Simulation summary

WCrSi (#139) was studied in DFT (PBEsol), where its volume equals 14.2 Å3/atom. As measured, La2WO6 (Pmn21) has a volume of 15.04 Å³/atom (298 K, diffraction). La2WO6 (#19) was studied in r2SCAN meta-GGA, where its volume equals 14.9 Å3/atom. Ga2Ti3O8 (R-3m) was studied in r2SCAN meta-GGA, where its volume equals 12.4 Å3/atom. Within r2SCAN meta-GGA, IrCu3 (#214) is found to have a volume of 12.3 Å3/atom. Ir5Si3 (R-3m) was studied in MS2, where its volume equals 14.2 Å3/atom. Cd7PdCl12F6 (P312) was studied in HSE06+D3, where its volume equals 20.7 Å3/atom. TaAu2 (#139) was studied in r2SCAN meta-GGA, where its volume equals 17.4 Å3/atom. Cu2Mn3(AsO4)3 (#15) was studied in r²SCAN+U, where its volume equals 12.7 Å3/atom. NbMnFe2Sn8 (P422) was studied in r²SCAN+rVV10, where its volume equals 20.4 Å3/atom. Within r2SCAN meta-GGA, Mn5RhIr4Pd (#129) is found to have a volume of 13.7 Å3/atom. Within r²SCAN+U, LiCrSiO4 (#63) is found to have a volume of 9.4 Å3/atom. Experiment gives FeNi3 (Pm-3m) a volume of 11.14 Å³/atom (diffraction). FeNi3 (#65) was studied in r2SCAN meta-GGA, where its volume equals 10.9 Å3/atom.